Zr3Pd4As4 in I-42m (on the lattice of Zr3Pd4Sb4) was studied in DFT-LDA, where its computed band gap E_g equals 0.50 eV.

Cd6MgS7 in R3m was studied in HSE06 hybrid DFT, where its computed band gap E_g equals 2.33 eV.

Within rev-vdW-DF2, HfSe2 in R-3m (remark: doubtful: two programs disagree under rev-vdW-DF2) is found to have a computed band gap E_g of 0.39 eV. When HfSe2 (P-3m1) is measured, the band gap is 1.24 eV (300 K, transmittance and thermoreflectance).

Within TM, Ba3Hf2PbO9 in P-3m1 is found to have a computed band gap E_g of 3.02 eV.

Lu2Pb2O7 in Fd-3m was studied in HSE06 hybrid DFT, where its computed band gap E_g equals 2.22 eV.

Mg2LaCdP3 in P63/mmc was studied in GGA-PBEsol, where its computed band gap E_g equals 0.31 eV.

Within HSE06 hybrid DFT, Cd3S2Se in R3m is found to have a computed band gap E_g of 1.67 eV.

Within HSE06 hybrid DFT, Cu2ZnSnSeS3 in Cm is found to have a computed band gap E_g of 0.94 eV.